DFT results

Compound; Space group; Functional; Volume [Å^3/atom]; measured
AlN; -; rVV10; 10.7; volume = 10.43 Å³/atom (diffraction)
RbCuZrSe3; Cmcm; rev-vdW-DF2; 25.0; -
marcasite-type RuAs2; Pnnm; LDA; 16.2; volume = 16.61 Å³/atom (diffraction)
cubic elpasolite Cs2KMnF6; -; r2SCANh; 18.4; -